DFT results

Task: estimate the WC result for LaAu₂AgZn₂ (P-3m1, No. 164) (using the SrAu₂AgZn₂ cell parameters).
Answer: density of states within about 0.2 eV of the Fermi level 0.555 states/eV per atom

Task: estimate the r²SCAN result for MgMnCo2 (P4/mmm) (-1.5% biaxial strain in the (001) plane).
Answer: density of states within about 0.2 eV of the Fermi level 0.778 states/eV per atom, mean Fermi velocity 2.567 10⁵ m/s, spin polarisation near the Fermi level -0.06 %, largest spin moment on one atom 2.547 μB, energy relative to the unstrained cell 4.069 meV/atom and mean in-plane stress, positive in tension -3.583 GPa

Q: What does PBEsol give for alpha-calcium?
A: The density of states within about 0.2 eV of the Fermi level is 1.291 states/eV per atom, the mean Fermi velocity is 3.658 10⁵ m/s, the shear modulus (Hill average) is 8.06 GPa, the Young's modulus (Hill average) is 21.04 GPa, the elastic constant C11 is 22.79 GPa and the elastic constant C12 is 15.59 GPa.
In the lab, Ca (Fm-3m) shows a shear modulus of 7.85 GPa (0 K), a Young's modulus of 19.6 GPa (α (Cu type, fcc), 348 K), a C11 of 22.8 GPa (single crystal) and a C12 of 16 GPa (single crystal).

Task: estimate the HSE06 result for LaTa₂Ir₂ (I4/mmm, No. 139).
Answer: density of states within about 0.2 eV of the Fermi level 0.544 states/eV per atom, shear modulus (Hill average) 62.94 GPa, Young's modulus (Hill average) 167.4 GPa, elastic constant C11 278.3 GPa, elastic constant C12 131.4 GPa and elastic constant C13 118.0 GPa

Q: What does r²SCAN give for SrCu₂GeP (I4mm, No. 107) (using the SrPd₂GeP cell parameters)?
A: The density of states within about 0.2 eV of the Fermi level is 0.262 states/eV per atom, the Drude plasma energy (mean over directions) is 4.366 eV, the Drude plasma energy (in the basal plane) is 4.498 eV, the Drude plasma energy (along c) is 4.088 eV, the resistivity times mean free path, ρλ (mean over directions) is 19.04 10⁻¹⁶ Ω m² and the resistivity times mean free path, ρλ (in the basal plane) is 18.54 10⁻¹⁶ Ω m².

Task: estimate the vdW-DF3-opt1 result for Zr4InGa (C2/m).
Answer: density of states within about 0.2 eV of the Fermi level 0.760 states/eV per atom

Q: What does HSE06 give for Al₃Au₄Zn (P4/mmm, No. 123)?
A: The density of states within about 0.2 eV of the Fermi level is 0.218 states/eV per atom.

Q: What does LDA give for L11 PtCu ((11-20) plane strained biaxially by +3%)?
A: The density of states within about 0.2 eV of the Fermi level is 0.452 states/eV per atom and the mean Fermi velocity is 7.236 10⁵ m/s.

Task: estimate the optB88-vdW result for TiVGe (Pmmn, No. 59).
Answer: density of states within about 0.2 eV of the Fermi level 0.559 states/eV per atom

Task: estimate the PBEsol result for MgTiRuIr (F-43m, No. 216) ((111) plane strained biaxially by +2%).
Answer: density of states within about 0.2 eV of the Fermi level 0.720 states/eV per atom, mean Fermi velocity 4.320 10⁵ m/s, energy relative to the unstrained cell 11.56 meV/atom and mean in-plane stress, positive in tension 6.362 GPa

Task: estimate the r²SCAN result for Ga₂Sb (P6₃/mmc, No. 194) (ε_[0001] = +1.2%, uniaxial).
Answer: density of states within about 0.2 eV of the Fermi level 0.366 states/eV per atom and uniaxial stress, positive in tension 0.780 GPa

Q: What does OFR2 give for CoPdZn₂N (P4/mmm, No. 123)?
A: The density of states within about 0.2 eV of the Fermi level is 0.544 states/eV per atom.

Q: What does r2SCAN+rVV10+SOC give for Pd₅CdP (P4/mmm, No. 123)?
A: The density of states within about 0.2 eV of the Fermi level is 0.320 states/eV per atom.

Q: What does r2SCAN+rVV10 give for PbSi₄C₃Ge₂ (Cm, No. 8)?
A: The density of states within about 0.2 eV of the Fermi level is 0.098 states/eV per atom.

Q: What does WC give for C15 NbCr₂ (ε_[110] = +1.2%, uniaxial)?
A: The density of states within about 0.2 eV of the Fermi level is 1.173 states/eV per atom.

Task: estimate the WC result for FeB (iron monoboride) (Cmcm, No. 63).
Answer: density of states within about 0.2 eV of the Fermi level 0.743 states/eV per atom, mean Fermi velocity 2.944 10⁵ m/s, spin polarisation near the Fermi level -44.96 % and largest spin moment on one atom 1.530 μB
Measurements on FeB (Pnma) find an ordered moment of 1.1 μB (for Fe, 4 K, magnetisation).

Q: What does r2SCAN+rVV10 give for BaIrNiCu (R3m, No. 160) ((0001) plane strained biaxially by +0.8%)?
A: The density of states within about 0.2 eV of the Fermi level is 0.534 states/eV per atom, the energy relative to the unstrained cell is 2.484 meV/atom and the mean in-plane stress, positive in tension is 2.369 GPa.

Task: estimate the vdW-DF2 result for La₃YBi₄ (Cmmm, No. 65).
Answer: density of states within about 0.2 eV of the Fermi level 0.091 states/eV per atom

Task: estimate the optB88-vdW result for Au2SiSb (R-3m).
Answer: density of states within about 0.2 eV of the Fermi level 0.411 states/eV per atom and mean Fermi velocity 10.37 10⁵ m/s

Q: What does HSE06 give for Au₅InGe (P4/mmm, No. 123)?
A: The density of states within about 0.2 eV of the Fermi level is 0.242 states/eV per atom.

Q: What does PBEsol give for VTiB₂ (Amm2, No. 38) (10 GPa)?
A: The density of states within about 0.2 eV of the Fermi level is 0.443 states/eV per atom and the mean Fermi velocity is 3.846 10⁵ m/s.

Task: estimate the HSE06 result for Ta₄Rh (I4/m, No. 87).
Answer: density of states within about 0.2 eV of the Fermi level 0.523 states/eV per atom

Task: estimate the HSE12s result for AuSnSb (P3m1, No. 156) (6 GPa).
Answer: density of states within about 0.2 eV of the Fermi level 0.356 states/eV per atom and mean Fermi velocity 13.37 10⁵ m/s

Q: What does HISS give for MgScCu₂ (P6₃/mmc, No. 194)?
A: The density of states within about 0.2 eV of the Fermi level is 0.560 states/eV per atom.